Calculated properties

| Formula | Symmetry | Case | Theory | Remark | Result | experiment |
|---|---|---|---|---|---|---|
| Ti2TaVC4 | C2/m, No. 12 | - | PW91 | doubtful: it includes the strain energy of another functional's geometry | enthalpy of formation -0.76 eV per atom | - |
| Pt5Ga3 | Cmmm | - | GGA-PBE | - | a 7.555 Å; b-axis lattice constant 8.080 Å; unit-cell parameter c 4.000 Å; density 16.11 g/cm³; mean distance to the closest neighbouring atom 2.633 Å; minimum first-shell distance around Pt 2.539 Å | a = 7.44, b = 8.031, c = 3.948 Å (diffraction, on the paper's own axes) |
| PdTiMoSe6 | - | sheet, -1.2% biaxial strain in its plane | vdW-DF-cx | doubtful | work function 5.26 eV | - |
| Si2Bi3PO14 | P1 | - | GGA-PBEsol | - | volume per atom 12.9 Å³/atom | - |